Simulation summary

- hexagonal Ca3SeC3 (P-6m2, hexagonal), -2.25% axial strain along [0001] at fixed cross-section: DFT-PBEsol (remark: without LO-TO splitting) ω_max(Γ) 1739 cm^-1
- tetragonal ordered Mg0.2Cd0.8Se (I-4, tetragonal): B3LYP computed E_g^dir 2.141 eV
- tetragonal Rb2Ba2BiSb (P-4m2, tetragonal): r2SCAN+D3(BJ)-ATM volume 49.7 Å3/atom
- tetragonal KNaZn2P2 (P4mm, tetragonal): r2SCAN+D3(BJ) ω_max(Γ) of the simulation cell 298.7 cm^-1
- monoclinic GaAlO3 (Cm, monoclinic): DFT-r2SCAN formation energy -2.63 eV per atom
- Sc2NbZn (P4/mmm), -3.6% biaxial strain in the (100) plane, other dimensions held: PBEsol+SOC DOS near E_F (about ±0.2 eV) 0.898 states/eV per atom, mean Fermi velocity ⟨v_F⟩ 2.996 10⁵ m/s
- tetragonal LaPtP (I41md, tetragonal): DFT-HSE06 volume 21.0 Å3/atom
- cubic NiSn (Pm-3m, cubic): DFT-HSE06 volume 15.8 Å3/atom; vs expt.: NiSn (P63/mmc): volume = 18.18 Å³/atom (diffraction)
- SnBrI (C2/m): rVV10 (remark: without LO-TO splitting) ω_max(Γ) 136 cm^-1
- trigonal In3AlAs2P2 (P3m1, trigonal): mTASK computed E_g 1.80 eV
- Sc2AlC (P63/mmc): DFT-r2SCAN DOS near E_F (about ±0.2 eV) 0.509 states/eV per atom
- monoclinic Mg3ZnSe3Te (Cm, monoclinic): MACE-MPA-0 (machine-learned potential) volume 28.0 Å3/atom
- tetragonal KMgP (P4/nmm, tetragonal): GW (G0W0@HSE06) computed E_g 3.00 eV
- rhombohedral ordered Ti0.5Hf0.5C (R-3m, rhombohedral): DFT (LDA) ρλ along the c-axis 23.12 10⁻¹⁶ Ω m²
- monoclinic MgAgGaTe3 (Cm, monoclinic): optPBE-vdW (remark: without LO-TO splitting) ω_max(Γ) 252 cm^-1
- tetragonal Rb2NaAsBr2Cl4 (I4/mmm, tetragonal): r2SCAN+rVV10 volume 28.9 Å3/atom
- HgInAsSe (R3m): DFT-r2SCAN compression modulus 53 GPa
- tetragonal ordered Mg0.2Zn0.8O (I4/m, tetragonal): DFT (LDA) electron band mass 0.22 m_e
- tetragonal CsKPdH2 (I4mm, tetragonal): DFT-r2SCAN formation energy -0.29 eV per atom
- monoclinic Cd2Si2As3N (C2, monoclinic): PET-OMat-S (machine-learned potential) compression modulus 70 GPa
- rhombohedral Ca3Al2S6 (R3, rhombohedral): DFT-r2SCAN lowest zone-centre optic mode frequency (negative when imaginary) 55.01 cm^-1, average high-frequency dielectric constant 4.166, n_∞ (orientational average) 2.041, double refraction (n_e − n_o) -0.025
- tetragonal K2GeF2Cl4 (I4/mmm, tetragonal): DFT-r2SCAN total (electronic + ionic) dielectric constant 7.2
- orthorhombic Sc2BiSbO8 (Cmmm, orthorhombic): mBJ electron band mass 0.41 m_e
- Y3Ru2Pt (P4/mmm), on the lattice of Y3Ru2Ni: DFT-r2SCAN computed E_g 0.00 eV
- rhombohedral LiScPb2O6 (R3, rhombohedral): DFT-r2SCAN lowest zone-centre optic mode frequency (negative when imaginary) 122.1 cm^-1, average high-frequency dielectric constant 5.575, n_∞ (orientational average) 2.361
- trigonal Ba2Au (P-3m1, trigonal), applied [11-20]–[0001] shear of +3%: DFT-HSE06 lowest zone-centre optic mode frequency (negative when imaginary) 56.19 cm^-1
- monoclinic Ba2Er2O5 (C2/m, monoclinic): DFT-PBEsol formation energy -3.04 eV per atom
- monoclinic hafnium trisulfide (P21/m, monoclinic): optB88-vdW volume 20.6 Å3/atom
- tetragonal ZrTiCuIn (P4mm, tetragonal): HSEsol (remark: doubtful) mean Fermi velocity ⟨v_F⟩ 2.987 10⁵ m/s
- tetragonal V2Si (I4/mcm, tetragonal): r2SCAN+SOC formation energy -0.47 eV per atom
- CsInBr2 (R-3m), +2.25% biaxial strain in the (0001) plane, other dimensions held: DFT-PBEsol lowest zone-centre optic mode frequency (negative when imaginary) 22.26 cm^-1, average high-frequency dielectric constant 3.672, n_∞ (orientational average) 1.916, double refraction (n_e − n_o) -0.104
- ZnIn2Se4 (P-42m), +2% biaxial strain in the (001) plane, other dimensions held: GW (G0W0@r2SCAN) computed E_g 1.90 eV; vs expt.: unstrained ZnIn2Se4 (phase not stated): band gap = 1.82 eV (one of three discrepant reported values)